{"compound": "tetragonal YC2", "space_group": "I4/mmm", "method": "HSE06 hybrid DFT", "remark": "without LO-TO splitting", "maximum zone-center phonon frequency (no LO-TO splitting) [cm-1]": 1720}
{"compound": "Hf2ZrMoSi2", "space_group": "#42", "method": "HSE06 hybrid DFT", "density of states within about 0.2 eV of the Fermi energy [states/eV per atom]": 0.530}
{"compound": "MgHg2Se3", "space_group": "#186", "method": "GW (G₀W₀@r2SCAN)", "calculated E_g^dir [eV]": 0.517}
{"compound": "HfCuSi2", "space_group": "#129", "system": "+2.4% biaxial strain in the (001) plane", "method": "GGA-PBEsol", "lowest Γ-point phonon frequency excluding acoustic modes (imaginary reported as negative) [cm-1]": 103.6}
{"compound": "SnPb3SSe3", "space_group": "#160", "method": "DFT-LDA", "remark": "doubtful: it includes the strain energy of another functional's geometry", "formation energy [eV atom⁻¹]": -0.5}
{"compound": "YbNi4Cd", "space_group": "#216", "method": "HSE06 hybrid DFT", "atomic volume [A^3/atom]": 14}
{"compound": "Sc3GaN", "space_group": "#221", "method": "GGA-PBEsol", "density of states within about 0.4 eV of the Fermi energy [states/eV per atom]": 0.425}
{"compound": "CsAuCdTe2", "space_group": "Cmme", "method": "vdW-DF3-opt2", "calculated electronic band gap [eV]": 1.6}
{"compound": "Ga3Al2Bi3Sb2", "space_group": "C2", "method": "GGA-PBEsol", "remark": "without LO-TO splitting", "maximum zone-center phonon frequency (no LO-TO splitting) [cm-1]": 292}
{"compound": "ordered Mg0.5Cd0.25Hg0.25Te", "space_group": "#156", "system": "+2% biaxial strain in the (0001) plane, other dimensions held", "method": "DD-r2SCANH", "calculated E_g^dir [eV]": 1.245}
{"compound": "MoVS2Se2", "space_group": "P3m1", "method": "DFT-LDA", "formation energy [eV atom⁻¹]": -0.9}
{"compound": "Cs2Na3H5", "space_group": "C2/m", "method": "HSE06 hybrid DFT", "incompressibility [GPa]": 14}
{"compound": "Ba2AuAs", "space_group": "#160", "method": "GGA-PBEsol", "incompressibility [GPa]": 28}
{"compound": "ordered Al1.5Ga0.5Se3", "space_group": "#8", "method": "r2SCAN meta-GGA", "orientationally averaged electronic relative permittivity ε_r,∞": 4.850, "long-wavelength index of refraction (isotropic average)": 2.202}
{"compound": "Hf2V3Pt", "space_group": "#166", "system": "+1.5% uniaxial strain along [0001]", "method": "OFR2", "atomic volume [A^3/atom]": 16}
{"compound": "Cu2TiBr6", "space_group": "#148", "method": "PBEsol+DMFT", "calculated electronic band gap [eV]": 0.5}
{"compound": "Al6BAs7", "space_group": "#160", "method": "TPSS", "remark": "doubtful: it includes the strain energy of another functional's geometry", "formation energy [eV atom⁻¹]": -0.3}
{"compound": "half-Heusler ErPtSb", "method": "SOGGA11", "density of states within about 0.2 eV of the Fermi energy [states/eV per atom]": 2.685, "avg. Fermi velocity v_F [10⁵ m/s]": 0.671, "spin polarisation in the vicinity of the Fermi level [%]": -91.90, "largest local magnetic moment (spin contribution) [μ_B]": 2.655}
{"compound": "Sn2Bi2S5", "space_group": "#8", "method": "r2SCAN meta-GGA", "D_calc [g cm⁻³]": 5.524, "nearest-neighbor distance averaged over all atoms [Å]": 2.668, "a [Å]": 13.08, "b lattice parameter [Å]": 5.700, "c-axis lattice parameter [Å]": 9.180, "lattice parameter β (conventional cell) [deg]": 134.2}
{"compound": "η-Ti3N2", "system": "at 10 GPa", "method": "GFN1-xTB (tight binding)", "lowest Γ-point phonon frequency excluding acoustic modes (imaginary reported as negative) [cm-1]": 155.7}
{"compound": "TiNb2C2", "space_group": "#71", "method": "HSEsol+SOC", "density of states within about 0.2 eV of the Fermi energy [states/eV per atom]": 0.303}
{"compound": "KAuS", "space_group": "#62", "method": "B3PW91", "calculated E_g^dir [eV]": 3.533}
{"compound": "BaSrPBr", "space_group": "#160", "method": "DFT-LDA", "remark": "doubtful", "CBM effective mass [m_0]": 0.26}
{"compound": "YN (yttrium nitride)", "space_group": "#194", "system": "+3% shear strain between [1-100] and [11-20]", "method": "GGA-PBEsol", "calculated E_g^dir [eV]": 0.864, "experimental value": "unstrained YN (Fm-3m): smallest direct gap 1.45 eV (powder, optical absorption edge)"}
{"compound": "Ba2CoAuN", "space_group": "P4/mmm", "method": "r2SCAN meta-GGA", "atomic volume [A^3/atom]": 23}
{"compound": "LaCoNiAs2", "space_group": "#119", "system": "-3% uniaxial strain along [001]", "method": "HSE06 hybrid DFT", "density of states within about 0.2 eV of the Fermi energy [states/eV per atom]": 0.371, "spin polarisation in the vicinity of the Fermi level [%]": 0.45, "largest local magnetic moment (spin contribution) [μ_B]": 1.855}
{"compound": "CdGePAs", "space_group": "#24", "method": "DFT-LDA", "atomic volume [A^3/atom]": 23}
{"compound": "Ba3InN3", "space_group": "P63/m", "system": "on the lattice of Ba3GaN3", "method": "HSE06 hybrid DFT", "calculated E_g^dir [eV]": 1.251}
{"compound": "Rb2MnSnS4", "space_group": "#121", "method": "HSE06 hybrid DFT", "harmonic average of the effective mass of holes over crystal directions [m_0]": 1.332, "largest local magnetic moment (spin contribution) [μ_B]": 4.524}
{"compound": "Rb2Ag2TiSe4", "space_group": "C222", "system": "on the lattice of K2Ag2TiSe4", "method": "GGA-PBEsol", "static dielectric constant κ": 9}
{"compound": "Ba4Hg2BiAsSb2", "space_group": "#6", "method": "PET-OMAD-S (machine-learned potential)", "θ_D from the mean sound velocity [K]": 131.2}
{"compound": "HgO", "space_group": "P3221", "method": "PBEsol0", "calculated electronic band gap [eV]": 2.9, "experimental value": "HgO (montroydite, Pnma): band gap 1.9 eV"}